compound  symmetry  theory  net magnetization [μ_B/atom]  expt.
Mg$_{3}$Sb$_{4}$SiB$_{4}$F$_{34}$  R3, rhombohedral  r²SCAN+rVV10  0.0  -
Ga$_{3}$Rh  P4$_{2}$/mnm, tetragonal  r2SCAN meta-GGA  0.0  -
CaRe6Si4  P-6m2  r2SCAN meta-GGA  0.0  -
Ir$_{3}$MgO$_{8}$  Cmmm, orthorhombic  r2SCAN meta-GGA  0.0  -
TaNb2Bi  P42/mmc  r²SCAN+rVV10  0.0  -
TiLi$_{2}$O$_{3}$  C2/c, monoclinic  HSE06 hybrid DFT  0.0  -
RhLa$_{2}$Si$_{3}$  P6/mmm, hexagonal  r2SCAN meta-GGA  0.0  -
Co$_{3}$Mn  Cmmm, orthorhombic  r2SCAN meta-GGA  2.3  Co0.75Mn0.25 (alloy, Fm-3m): saturation moment per atom = 0.5 μB (magnetisation)